DFT (r2SCAN) predicts that ordered W0.6Mo0.4N (Cm) has a density of states within about 0.4 eV of the Fermi level of 0.512 states/eV per atom.
MACE-MPA-0 (machine-learned potential) gives Ni substituting for Pt in half-Heusler ScPtSb (F-43m) (1 in 8) a substitution energy of 1.0 eV.
DFT-LDA predicts that ZrHf2S6 (P-3m1) has a calculated widest gap near the Fermi level of 0.635 eV and a calculated gap between filled and empty levels of 0.635 eV.
RPBE predicts that the (100) surface of YSc2InN4 (I4/mmm) (7.0 Å film) has an ionization energy of 3.3 eV.
SevenNet-0 (machine-learned potential) predicts that Zr2CN (R-3m) has a volume of 13 Å³/atom.
r2SCAN+D3(BJ) gives ordered Hf0.5Ti0.5Se2 (P-3m1) (remark: doubtful: the average over energy may be far from the value at the Fermi level itself, and can even change the other way) a density of states within about 0.4 eV of the Fermi level of 0.183 states/eV per atom.
WC predicts that arsenic substituting for germanium (site 1 of 2) in Si3Ge2Sn (P3m1) (12.5% As-doped) (remark: doubtful) has a net spin moment of the cell of 0.002 μB and a largest spin moment on one atom of 0.000 μB.
hybrid DFT (HSE06) gives selenium substituting for tellurium (next to 3 Cd and 1 Zn) in ordered Cd0.5Zn0.5Te (P3m1) (sublattice concentration 1/18) a calculated widest gap near the Fermi level of 1.772 eV and a calculated gap between filled and empty levels of 1.772 eV.
DFT (PBE) predicts that a neutral Ba vacancy in BaPd2As2 (P2/m) (30-atom cell) has a density of states within about 0.4 eV of the Fermi level of 0.520 states/eV per atom.
SevenNet-0+D3(BJ) (machine-learned potential) predicts that the neutral fluorine vacancy (site 2 of 4) in ordered Mg0.75Zn0.25F2 (Pmmm) (36-atom supercell, referenced to the pure elements) has a defect formation energy of 4.5 eV.
DFT (PBEsol) predicts that the (001) facet of W5Nb2 (C2/m) (film thickness 10.5 Å) has a work function of 4.0 eV.
PBE+D3(BJ) predicts that ordered SnS1.25Se0.75 (P3m1) has a lattice constant a of 3.725 Å and a lattice constant c of 23.59 Å.
PW91 gives the (001) facet of C54 TiSi2 (film thickness 12.8 Å) (remark: doubtful: it includes the strain energy of another functional's geometry) a surface energy of 1.8 J/m2.
DFT (PBE) predicts that the (101) facet of Fe2GdSb2 (I4/mmm) (film thickness 3.8 Å) has a mean distance to the nearest neighbour of 2.611 Å, a distance between the film's outermost nuclei of 2.784 Å and a shortest distance between two atoms of 2.377 Å.
DFT (r2SCAN) gives the neutral aluminum vacancy (site 1 of 3) in Al3Hf (C2/m) (in the aluminum-rich limit, using a cell of 32 atoms) a defect formation energy of 1.7 eV.
r2SCAN+D4 predicts that a sheet of InGaSSe (P3m1) (3 layers) (remark: doubtful) has an ionization energy of 5.8 eV.
r2SCAN+rVV10 gives the neutral platinum vacancy in PtZrSi (Pnma) (24-atom supercell, referenced to the pure elements) (remark: doubtful: it includes the strain energy of another functional's geometry) a defect formation energy of 3.3 eV.
DFT (r2SCAN) predicts that the (110) facet of RhSb3 (Im-3) (film thickness 3.3 Å) has a mean distance to the nearest neighbour of 2.510 Å, a distance between the film's outermost nuclei of 1.948 Å and a shortest distance between two atoms of 2.432 Å.
DFT (PBEsol) gives ordered Al0.75In0.25As0.25Sb0.75 (R3m) an energy of formation of -0.1 eV/atom.
PBEsol+D3 gives the neutral selenium vacancy in SrSe (Fm-3m) (supercell of 32 atoms) (remark: doubtful) a net spin moment of the cell of 0.000 μB.
DFT-LDA gives a neutral sulfur-on-selenium antisite defect (site 1 of 2) in ordered SnS1.5Se0.5 (P3m1) (supercell of 36 atoms) a calculated widest gap near the Fermi level of 0.487 eV and a calculated gap between filled and empty levels of 0.487 eV.
DFT (PBE) predicts that the (001) facet of α-cristobalite GeO2 (film thickness 9.1 Å) has an ionization energy of 8.1 eV.
DFT-LDA predicts that Cr3TaCN3 (P3m1) has a density of states within about 0.4 eV of the Fermi level of 0.481 states/eV per atom.
DFT (PBE) predicts that the (001) facet of S phase (Al2CuMg) (film thickness 3.6 Å) has a surface energy of 1.4 J/m2.
MACE-MPA-0 (machine-learned potential) gives NbAlO4 (Pbcn) a volume of 10 Å³/atom.
DFT (r2SCAN) gives ordered In0.5Ga0.5Se (P4/mmm) a density of states within about 0.4 eV of the Fermi level of 0.357 states/eV per atom.
DFT (PBEsol) predicts that PbFe8SbAs2 (I4mm) has an energy of formation of 0.1 eV/atom.
DFT (PBE) predicts that the (10-10) facet of Al3Ni2Co (P-3m1) (film thickness 7.0 Å) has a calculated band gap of 0.0 eV.
DFT (PBE) predicts that the (110) facet of ZnCuNi2 (Fm-3m) (film thickness 8.1 Å) has a mean distance to the nearest neighbour of 2.460 Å, a distance between the film's outermost nuclei of 6.483 Å and a shortest distance between two atoms of 2.451 Å.
PBEsol+D3(BJ) predicts that the (110) facet of ZnSe (film thickness 10.1 Å) has an electron affinity of 4.0 eV. Measurements on the (110) surface of ZnSe (F-43m) find an electron affinity of 4.12 eV ((110) face, photoemission ionisation energy minus band gap).
DFT-LDA gives Ga3AsSb2 (P3m1) (remark: doubtful) a density of states within about 0.4 eV of the Fermi level of 0.047 states/eV per atom.
PW91 predicts that a neutral arsenic-on-phosphorus antisite defect in ordered GaAs0.75P0.25 (P-43m) (32-atom supercell, referenced to the pure elements) has a defect formation energy of 0.1 eV.